At the DFT-PBEsol level, MgZn2HgSe4 (Fmm2) shows a calculated band-gap energy of 0.89 eV.

As measured, Y3Ir (Pnma) at ambient pressure has a band gap of 0 eV (metallic, no gap). At the DFT-HSE06 level, Y3Ir (Cmcm) (P = 8 GPa) shows a calculated band-gap energy of 0.00 eV.

According to DFT (LDA), HfTiAu2Cu2In2 (I-4) has a calculated band-gap energy of 0.00 eV.

Experiment gives Ba2In2O5 (Ima2) an optical gap of 2.94 eV (at an unstated temperature, by diffuse reflectance spectroscopy, on a polycrystal). At the DFT-HSE06 level, orthorhombic Ba2In2O5 shows a calculated band-gap energy of 2.19 eV.

According to HSE06+D3(BJ), CuAgN2C2O2 (P-1) (P-1 ordering, 0% unlike pairs) has a calculated band-gap energy of 0.00 eV.

According to r²SCAN50, MoTlOCl4 (C2) (+3% uniaxial strain along [001], other dimensions held) has a calculated band-gap energy of 4.67 eV.

At the PBEsol+DMFT level, Mg2NiAl (P63/mmc) (uniaxial strain ∥ [1-100]: +1.5%, transverse dimensions constant) shows a calculated band-gap energy of 0.00 eV.

At the DFT-r2SCAN level, La2Li3AlGa4 (P-4m2) shows a calculated band-gap energy of 0.00 eV.

According to DFT-PBEsol, Au4Zn2Al (I4/mmm) (+2.4% biaxial strain in the (001) plane, other dimensions held) has a calculated band-gap energy of 0.00 eV.

At the DFT-PBEsol level, Rb2AgLaCl6 (Fm-3m) shows a calculated band-gap energy of 3.28 eV.

At the LAK level, Ag5Li3 (P4/mmm) (P = 9 GPa) shows a calculated band-gap energy of 0.00 eV.

At the DFT-HSE06 level, V5Se2S2 (C2/m) ((001)-plane biaxial strain: +2.4%) shows a calculated band-gap energy of 0.00 eV.

According to SCAN, Ta6FeAlGa (P-6) has a calculated band-gap energy of 0.00 eV.

At the DFT-HSE06 level, LiMgPtPb (F-43m) shows a calculated band-gap energy of 0.00 eV.

Experimentally, unstrained PdSe2 (layered pentagonal, Pbca) has a band gap of 0.5 eV (optical transmission and reflection). At the DFT-HSE06 level, pyrite PdSe2 (uniaxially strained by +1% along [010]) shows a calculated band-gap energy of 0.00 eV.

At the DFT-HSE06 level, Nb2Ni (Cmmm) (Amm2-ordered) shows a calculated band-gap energy of 0.00 eV.

According to HSEsol, AgCuCdSiTe4 (I-4) ((001)-plane biaxial strain: +0.8%) has a calculated band-gap energy of 1.03 eV.

According to rVV10, C28H16N2 (C2/c) (P = 6 GPa) has a calculated band-gap energy of 1.24 eV.

At the DFT-r2SCAN level, TaPt2Ni (I4/mmm) shows a calculated band-gap energy of 0.00 eV.

According to LAK, Ni2Ge3 (C2/c) has a calculated band-gap energy of 0.00 eV.

At the AM05 level, HfNb3C2P2 (P3m1) shows a calculated band-gap energy of 0.00 eV.

In experiments on unstrained SrSnO3 (Pnma), the band gap is 3.9 eV (powder, 295 K, UV-Vis-NIR reflectance). At the evGW0@r²SCAN level, SrSnO3 (Imma) (uniaxial strain ∥ [010]: +3.6%, transverse dimensions constant) shows a calculated band-gap energy of 3.50 eV.

In experiments on SnTe (Fm-3m), the band gap is 0.18 eV (NaCl type, at L). At the TM level, NaCl-type SnTe shows a calculated band-gap energy of 0.00 eV.

At the SCAN+rVV10 level, TaPt6Sn (P4/mmm) shows a calculated band-gap energy of 0.00 eV.